Computed values

ZnCu7 in Fm-3m was studied in BEEF-vdW, where its mean density of states in a window of roughly ±0.2 eV centred on E_F equals 0.317 states/eV per atom. Ag2SbAlSe4 in Ama2 was studied in HSE06, where its calculated smallest valence-to-conduction band gap at the same k-point equals 0.823 eV. Within r2SCAN, γ-manganous sulfide (under 2 GPa) (remark: not the ground state) is found to have a calculated energy band gap of 0.6 eV. AgNCO in P21/m was studied in DD-PBE0, where its calculated smallest valence-to-conduction band gap at the same k-point equals 5.517 eV. Within PBEsol, Ag2TeS in Cmc21 is found to have a formation energy per atom of 0.0 eV per atom. Within PBEsol, Rb3Nb2S11 in C2/c is found to have a cell volume per atom of 27 Å³ per atom. In experiments on Rb3Nb2S11 (P21/c), the volume is 27.43 Å³/atom (diffraction). rhombohedral barium metatitanate was studied in RPA@r2SCAN, where its energy per atom referenced to the Amm2 structure equals 0.060 meV per atom. C32H16B2Co2O8 in P-1 (+3.6% uniaxial strain along [100], other dimensions held) was studied in r2SCAN+rVV10 (remark: doubtful: the cell isn't fully relaxed), where its applied uniaxial stress (σ > 0 for tension) equals 0.386 GPa. TiNi4Au in F-43m (at 7.5 GPa) was studied in MACE-MPA-0 (machine-learned potential), where its cell volume per atom equals 12 Å³ per atom. ZrScC4 in P6/mmm was studied in PET-OMAD-S (machine-learned potential) (remark: doubtful: it relaxed to a cell whose proportions differ from the given one's by over 8%), where its cell volume per atom equals 9 Å³ per atom. Na2MgZrSeS3 in C2/m (C2/m configuration, 44% heteroatomic pairs) was studied in HSE06, where its formation energy per atom equals -1.5 eV per atom. CrI2 in Cmc21 was studied in r2SCAN, where its maximum site-projected spin moment equals 3.541 μB. As measured, CrI2 (Cmc21) has an ordered moment of 2.95 μB (for Cr, 8 K, time-of-flight neutron powder diffraction). SbAlCl6 in C2/m was studied in rev-vdW-DF2, where its cell volume per atom equals 29 Å³ per atom. Within r2SCAN+D3(BJ), ZrTiSe4 in P2/m (biaxial ε_∥ = -1%, (001) plane) is found to have a cell volume per atom of 23 Å³ per atom. Experiment gives unstrained ZrTiSe4 (P2/m) a volume of 23.13 Å³/atom (diffraction). Within r2SCAN, HgSnZn2Te4 in C2/m is found to have a calculated energy band gap of 0.0 eV. TiRh3 in P63/mmc was studied in r2SCAN, where its mean density of states in a window of roughly ±0.2 eV centred on E_F equals 0.782 states/eV per atom. Within HISS, Ti4CoCu8Al3 in P4/mmm is found to have a calculated energy band gap of 0.0 eV. TiMnIrRu in P-43m was studied in PET-OMat-S (machine-learned potential), where its bulk elastic modulus equals 208 GPa. Within HSE06, Pd2CuSn in P4/mmm (remark: without LO-TO splitting) is found to have a maximum zone-center phonon frequency (no LO-TO splitting) of 196 1/cm. Within PBEsol, Ag7In in Fmmm is found to have a lowest zone-centre optic mode frequency (negative when imaginary) of 72.06 1/cm. MgCd3Zn2S6 in P3m1 (biaxial ε_∥ = -3%, (11-20) plane) was studied in HSE06, where its calculated smallest valence-to-conduction band gap at the same k-point equals 2.534 eV, its directional harmonic mean hole mass ⟨1/m_h*⟩⁻¹ equals 0.610 m₀, its strain energy equals 12.68 meV per atom and its direction-averaged in-plane stress σ_ip (positive for tension) equals -2.681 GPa. NbAg3 in P4/nmm was studied in PBEsol, where its cell volume per atom equals 17 Å³ per atom. Within rev-vdW-DF2, Bi3InS6 in R3m is found to have a cell volume per atom of 25 Å³ per atom. Within HSE06, lutetium sesquioxide (Lu2O3) in R-3c is found to have a calculated smallest valence-to-conduction band gap at the same k-point of 5.905 eV and a directional harmonic mean hole mass ⟨1/m_h*⟩⁻¹ of 1.264 m₀. When Lu2O3 (Ia-3) is measured, the band gap is 5.5 eV. CaSnO2 in Pmmn was studied in LDA (remark: doubtful: it includes the strain energy of another functional's geometry), where its formation energy per atom equals -2.3 eV per atom. Cs2Ca2AsSb in P4mm was studied in r2SCAN, where its electron effective mass m* equals 0.34 m₀. VFe in P4/nmm was studied in r2SCAN (remark: doubtful), where its calculated energy band gap equals 0.0 eV. AlB2-type zirconium boride (uniaxial strain ∥ [0001]: -1%) was studied in r2SCAN, where its mean density of states in a window of roughly ±0.2 eV centred on E_F equals 0.107 states/eV per atom, its strain energy equals 1.332 meV per atom and its applied uniaxial stress (σ > 0 for tension) equals -4.086 GPa. SbAlF6 in R-3 was studied in PET-OMat-S (machine-learned potential), where its bulk elastic modulus equals 18 GPa. Within r2SCAN, Ta3MoC4 in I4/mmm is found to have a crystallographic density D_x of 13.04 g/cm³, a ⟨d_NN⟩ of 2.211 angstrom, a unit-cell edge length a of 4.438 angstrom, a cell length c of 8.881 angstrom and an average distance from the Ta site to its 6 nearest neighbors of 2.217 angstrom. CoNi4 in I4/m was studied in PBEsol, where its cell volume per atom equals 10 Å³ per atom. ScCr2Si2 in I4/mmm was studied in PBEsol+DMFT (remark: not the ground state), where its maximum long-time d-shell magnetic moment in the paramagnetic phase equals 0.779 μB, its largest instantaneous d-shell magnetic moment equals 2.096 μB and its quasiparticle mass enhancement equals 1.699.